{"formula": "hafnium tin platinum sulfide (HfSn2PtS8)", "sg": "No. 12", "xc": "HSE06", "theoretical smallest direct gap [eV]": 1.722}
{"formula": "HfTiSn2C4", "sg": "P3m1", "case": "-2% biaxial strain in the (11-20) plane", "xc": "LDA", "theoretical smallest direct gap [eV]": 1.098}
{"formula": "ordered Hg0.25Zn0.75Se0.5Te0.5", "sg": "No. 160", "xc": "HSEsol", "theoretical smallest direct gap [eV]": 0.436}
{"formula": "w-boron nitride", "case": "uniaxial [1-100] strain of +1.2%", "experimental value": "BN (hexagonal (layered), P63/mmc): smallest direct gap = 6.42 eV (film, 300 K, photocurrent excitation spectroscopy)", "xc": "PBEsol", "theoretical smallest direct gap [eV]": 8.044}